Simulation summary

1. beta-gallium selenide: HISS theoretical widest gap near the Fermi level 2.200 eV, theoretical gap between filled and empty levels 2.200 eV; vs observed: band gap = 2.0 eV
2. cesium indium sulfide CsIn5S8 (No. 12): DD-RSH-CAM theoretical widest gap near the Fermi level 2.682 eV, theoretical gap between filled and empty levels 2.682 eV
3. MgCd3Se2Te2 (No. 156): r2SCAN meta-GGA theoretical widest gap near the Fermi level 0.790 eV, theoretical gap between filled and empty levels 0.790 eV
4. scheelite zirconium germanate, point defect P(Ge), 1 of 10 replaced: HSE06 hybrid DFT theoretical widest gap near the Fermi level 3.895 eV, theoretical gap between filled and empty levels 1.068 eV, net spin moment of the cell 1 μB, largest spin moment on one atom 0.226 μB